First-principles data

## Ir2Cu in I4/mcm, (101) surface, 5.3 Å film
PW91 results
work function φ: 5.07 eV

## wurtzite AlN in P63mc, As substituting for N, 1 in 18
DFT-LDA results
ΔE_sub: 5.79 eV

## Mg4SnSiO8 in F-43m
SevenNet-0 (machine-learned potential) results
Voigt–Reuss–Hill shear modulus: 71.35 GPa
Young's modulus (Voigt–Reuss–Hill average): 183.7 GPa
elastic modulus C11: 215.6 GPa
elastic modulus C12: 107.6 GPa
elastic modulus C44: 85.99 GPa

## monoclinic ordered In0.4Ga0.6P0.6As0.4 in Cm, neutral P vacancy defect (next to 1 Ga and 3 In), 30-atom cell
r2SCAN meta-GGA results
remark: doubtful
net spin magnetization integrated over the cell: 0.264 μB
maximum site-projected spin moment: 0.078 μB

## YAlO3 in Pnma, (100) surface, 10.7 Å film
DFT-LDA results
conduction band minimum below the vacuum level: 3.03 eV

## monoclinic KO3Cl in P21/m, Se substituting for Cl, 1 in 8
HSE06@PBE results
calculated largest spacing between adjacent energy levels near the Fermi level: 4.852 eV
calculated ε(lowest unoccupied) − ε(highest occupied): 2.219 eV
net spin magnetization integrated over the cell: 1 μB
maximum site-projected spin moment: 0.146 μB
observed: undoped KO3Cl (P21/m): band gap 8.0 eV (reflection and photoemission yield spectra)

## In3GaN4 in Cm, (010) surface, 8.7 Å film
HSE06 hybrid DFT results
conduction band minimum below the vacuum level: 4.54 eV

## orthorhombic Ir2Se3 (iridium(III) selenide) in Pbcn
r2SCAN meta-GGA results
lattice parameter a: 8.958 angstrom
cell length b: 6.351 angstrom
unit-cell parameter c: 6.492 angstrom

## MgZn in Amm2
r2SCAN meta-GGA results
density of states within about 0.4 eV of the Fermi energy: 0.278 states/eV per atom

## FeB-type titanium monosilicide in Pnma, (010)-oriented surface, 9.1 Å film
WC results
D(EF): 0.445 states/eV per atom

## NbS2Te2W, ultrathin sheet
DFT (PBE) results
remark: doubtful
density of states within about 0.4 eV of the Fermi energy: 0.515 states/eV per atom

## Heusler Ag2InLi, (110)-oriented surface, 9.4 Å film
DFT (PBE) results
work function φ: 3.96 eV

## GaAlAsBi in R3m, (11-20) surface, 8.4 Å film
PBE+D4 results
valence band maximum below the vacuum level: 4.53 eV

## trigonal MoNbSe8W2 in P3m1, Sb on the W site (site 2 of 2), 1 in 8
PBE+D3(BJ) results
remark: doubtful
density of states within about 0.4 eV of the Fermi energy: 0.309 states/eV per atom

## rhombohedral C2NbTi in R-3m, N on the C site, 1 in 14
DFT (PBE) results
lattice parameter a: 3.119 angstrom
unit-cell parameter c: 15.26 angstrom
mean dopant-site bond length (CN = 6): 2.217 angstrom
relative change in volume per atom: -0.330 %

## monoclinic ordered Sc0.5Al0.5N in C2/m
HSE06 hybrid DFT results
calculated energy band gap: 1.95 eV